| Formula | Symmetry | Case | Functional | Remark | Highest zone-center phonon [cm-1] | measured |
|---|---|---|---|---|---|---|
| CdLiPO₄ | I4̄ | +0.8% biaxial strain in the (110) plane | PBE | without LO-TO splitting | 963 | - |
| Zn₆S₅Te | P3m1 | - | MACE-MPA-0 (machine-learned potential) | without LO-TO splitting | 314 | - |
| Mo₂S₃Se | P3m1 | -3% uniaxial strain along [1-100] | MACE-MPA-0+D3(BJ) (machine-learned potential) | without LO-TO splitting | 487 | - |
| Cr₃Li₂SO₈ | R3̄m | - | PET-OMat-S (machine-learned potential) | without LO-TO splitting | 636 | - |
| AlCu₃Ni₂ | Pm | - | PET-OMat-S (machine-learned potential) | without LO-TO splitting | 340 | - |
| MoSSe | P63mc | +1.6% uniaxial strain along [1-100] | LDA | without LO-TO splitting | 445 | MoSSe (Janus 2H-type monolayer, P3m1): highest zone-centre phonon 441 cm⁻¹ (monolayer, 298 K, Raman) |
| Mo₃Nb | Pm3̄m | - | TPSS | without LO-TO splitting | 260 | - |
| Hf₇Ba₂Se₁₆ | R3̄ | - | SevenNet-l3i5+D3(BJ) (machine-learned potential) | without LO-TO splitting | 235 | - |
| InAuBaAs₂ | P3m1 | - | PBEsol | without LO-TO splitting | 201 | - |
| Cd₅MgS₃Se₃ | P3m1 | - | PET-MAD-S 1.6 (machine-learned potential) | without LO-TO splitting | 326 | - |
| AlN | F-43m | - | PBEsol | without LO-TO splitting | 652 | AlN (F-43m): highest zone-centre phonon 646 cm⁻¹ (film, infrared spectroscopic ellipsometry) |
| Ni₂Pt₃MnFe₂ | Pmmm | - | MACE-MPA-0 (machine-learned potential) | without LO-TO splitting | 234 | - |
| Li3Pb | Fm-3m | - | revPBE+D3(BJ) | without LO-TO splitting | 381 | - |
| CSiO₄ | P321 | - | LDA | without LO-TO splitting | 1396 | - |
| AlGa₄InN₆ | P3m1 | - | MACE-MPA-0 (machine-learned potential) | without LO-TO splitting | 719 | - |
| wurtzite gallium antimonide | P6₃mc | - | PBEsol+D3(BJ) | without LO-TO splitting | 234 | GaSb (F-43m): highest zone-centre phonon 226 cm⁻¹ (by Raman scattering, on a bulk sample) |
| wurtzite ZnTe | P63mc | - | PBEsol | without LO-TO splitting | 183 | ZnTe (F-43m): highest zone-centre phonon 176.8 cm⁻¹ (inelastic neutron scattering at room temperature) |
| WHfN₂ | P3m1 | - | PET-OMat-S (machine-learned potential) | without LO-TO splitting | 585 | - |
| NaCl-type lanthanum nitride | - | - | PET-MAD-S 1.6 (machine-learned potential) | without LO-TO splitting | 151 | - |
| zinc-blende AlP | F-43m | +1.12% shear strain between [110] and [001] | PBE | without LO-TO splitting | 435 | unstrained AlP (F-43m): zone-centre TO phonon 13.2 THz |
| B₂NP | P3m1 | - | PET-OMat-S (machine-learned potential) | without LO-TO splitting | 960 | - |
| Zn₃Au | P6̄m2 | - | PBEsol | without LO-TO splitting | 216 | - |
| cubic zirconia | Fm3̄m | - | PBEsol | without LO-TO splitting | 566 | ZrO2 (monoclinic, P21/c): highest zone-centre phonon 757 cm⁻¹ (highest Raman-active mode, Raman spectroscopy) |
| C | Fd-3m | - | r2SCAN | without LO-TO splitting | 1323 | highest zone-centre phonon 1332 cm⁻¹ (diamond, single crystal, T2g, Raman) |
| LiZnF3 | Pm-3m | - | LDA | without LO-TO splitting | 751 | - |
| InZnScO₄ | R3m | -1.6% uniaxial strain along [11-20] | SevenNet-l3i5+D3(BJ) (machine-learned potential) | without LO-TO splitting | 605 | - |
| HfMoN2 | P-6m2 | - | MACE-MPA-0 (machine-learned potential) | doubtful: it relaxed to a cell whose proportions differ from the given one's by over 8%; without LO-TO splitting | 439 | - |
| rock-salt zinc oxide | - | +1% biaxial strain in the (001) plane, other dimensions held | r2SCAN+D3(BJ)-ATM | without LO-TO splitting | 250 | ZnO (P63mc): highest zone-centre phonon 552 cm⁻¹ (the silent B1 mode, at 10 K, by inelastic neutron scattering, on a single crystal) |
| HgMoTa₂ | Fm3̄m | - | PET-MAD-S 1.6 (machine-learned potential) | without LO-TO splitting | 174 | - |
| Cd₃ZnTe₄ | P4̄3m | -2.4% uniaxial strain along [110] | bond-order (force field) | without LO-TO splitting | 224 | - |
| HfZrGe2O8 | C222 | - | SevenNet-0+D3(BJ) (machine-learned potential) | without LO-TO splitting | 855 | - |
| cadmium fluoride (CdF₂) | - | isolated sheet | PET-OMat-S (machine-learned potential) | without LO-TO splitting | 294 | - |